DFT results

[rev-vdW-DF2] 2H-tungsten disulfide (space group P6₃/mmc, No. 194): modulus of rigidity (Hill average) = 43.58 GPa, VRH Young's modulus = 105.2 GPa, elastic constant C11 = 244.0 GPa, elastic constant C12 = 53.73 GPa, elastic constant C13 = 10.82 GPa; vs experiment: WS2 (P63/mmc): Young's modulus = 302.4 GPa (monolayer)
[DFT-PBE] Sc2GaAlN4 (space group Pmm2): mass density = 4.172 g/cm^3, mean distance to the closest neighbouring atom = 2.006 angstrom, unit cell dimension a = 3.473 angstrom, lattice parameter b = 4.465 angstrom, lattice constant c = 6.227 angstrom, mean distance d_avg of the 5 nearest atoms from the Sc site = 2.163 angstrom
[DFT-PBEsol] trigonal ordered Ga₀.₅Al₀.₅N (space group P3m1, No. 156), under biaxial strain of +0.5% in the (0001) plane: (0001) out-of-plane strain = -0.263 %
[PET-MAD-S 1.6 (machine-learned potential)] YBCO (YBa2Cu3O7), -1% uniaxial strain along [100]: volume = 13.2 Å³ per atom; vs experiment: unstrained YBa2Cu3O7 (Pmmm): volume = 13.24 Å³/atom (diffraction)
[DFT-PBE] tetragonal InTlClBr (space group P4mm, No. 99), uniaxial strain ε = +1% along [001]: mean strain normal to the load axis = -0.071 %
[DFT-r2SCAN] CoCr₃S₄Br₄, sheet: valence band maximum below the vacuum level = 6.27 eV
[DFT-PBEsol] monoclinic GeHf₅N₈ (space group Pm, No. 6): volume = 15.0 Å³ per atom
[r²SCAN+SOC] tetragonal SnSF₂ (space group P4/mmm, No. 123): theoretical bandgap energy = 0.00 eV
[PET-OMat-S (machine-learned potential)] wurtzite boron phosphide, under biaxial strain of -0.5% in the (0001) plane: volume = 11.7 Å³ per atom; vs experiment: unstrained BP (F-43m): volume = 11.77 Å³/atom (diffraction)
[DFT-PBEsol] orthorhombic Co₇Fe₃ (space group Amm2, No. 38), under biaxial strain of -2% in the (001) plane: density of electronic states g(E) within roughly 0.2 eV on either side of the Fermi level = 1.446 states/eV per atom, largest local magnetic moment (spin contribution) = 2.173 μ_B, average in-plane stress (σ_xx + σ_yy)/2 (tensile > 0) = -6.455 GPa
[DFT-PBE] rock-salt KCl (space group Fm-3m): relative permittivity ε_r (electronic contribution, averaged over directions) = 2.284, static refractive index n(0) averaged over directions = 1.511, optical birefringence (extraordinary minus ordinary) = 0.000; vs experiment: electronic permittivity = 2.13 (rock-salt, square of optical refractive index), refractive index = 1.49 (at 1064 nm)
[DFT-PBE] orthorhombic FeHfSi (space group Pnma, No. 62): net magnetization = 0.00 μ_B/atom